AM05 predicts that CdO (space group Fm-3m) (remark: without LO-TO splitting) has a highest zone-center phonon of 246 cm-1. Experiment gives it a highest zone-centre phonon of 262 cm⁻¹ (rocksalt, infrared measurements). r2SCAN0 predicts that red lead (Pb3O4) has a computed band gap of 3.16 eV. Experiment gives it a band gap of 2.1 eV (powder, optical). r2SCANh predicts that antifluorite Mg2Pb has a volume of 26.3 Å³/atom. In the lab, Mg2Pb (Fm-3m) shows a volume of 26.62 Å³/atom (diffraction). rVV10 predicts that γ-CuI (space group F-43m) has an isotropic shear modulus of 13.7 GPa, an isotropic Young's modulus of 37.1 GPa, an isotropic Poisson's ratio of 0.352, an elastic constant C11 of 51.9 GPa, an elastic constant C12 of 36.5 GPa and an elastic constant C13 of 36.5 GPa. As measured, it has a C11 of 45.1 GPa (sphalerite) and a C12 of 30.7 GPa (sphalerite). B3LYP gives 1T-ZrSe2 (remark: it relaxed far from the starting structure) a computed least direct gap of 2.26 eV. Experiment gives it a smallest direct gap of 1.61 eV. r2SCAN predicts that Mn3 Si1 (space group Fm-3m) has a lattice constant a of 5.645 Å. In experiments on it, a = 5.72 Å (D0_3). r2SCANh gives TlPbI3 (space group Cmcm) (on the r2SCAN+rVV10 structure) a computed least direct gap of 2.96 eV. Measurements on it find an optical gap of 2.17 eV (at an unstated temperature, by optical absorption, on a single crystal). HSE06+D3 gives hexagonal Sc3In (space group P63/mmc) a spin moment of Sc of 0.42 μB. In the lab, Sc3In (P63/mmc) shows an ordered moment of 0.051 μB (for Sc, magnetisation). r2SCAN+D4 predicts that pyrope (Mg3Al2Si3O12) has a volume of 9.3 Å³/atom. In the lab, Mg3Al2Si3O12 (Ia-3d) shows a volume of 9.39 Å³/atom (293 K, diffraction). r2SCAN+D3 gives In1 Na1 O2 (space group R-3m) a volume of 12.2 Å³/atom. r2SCAN+D4 predicts that Al1 Ce3 (space group P6_3/mmc) has a spin moment of Ce of 0.76 μB. HSE06 gives Ba3 Cl1 O10 P3 (space group Pca2_1) (r2SCAN-optimized structure) a computed band gap of 7.04 eV. MS2 predicts that B2 HoRh (remark: 4f moments left out) has a spin moment of Rh of 0.00 μB. r2SCAN+D4 gives scheelite LiYF4 a longitudinal speed of sound of 5.77 km/s, a transverse speed of sound of 2.90 km/s and a Debye temperature of 421 K. LDA predicts that cubic Sc2O3 (space group Ia-3) has an electronic permittivity of 4.67. Measurements on it find an electronic permittivity of 4 (from n squared). LC-ωPBE gives As1 I3 (space group R-3) (based on the r²SCAN-rVV10 crystal structure) a computed least direct gap of 7.26 eV.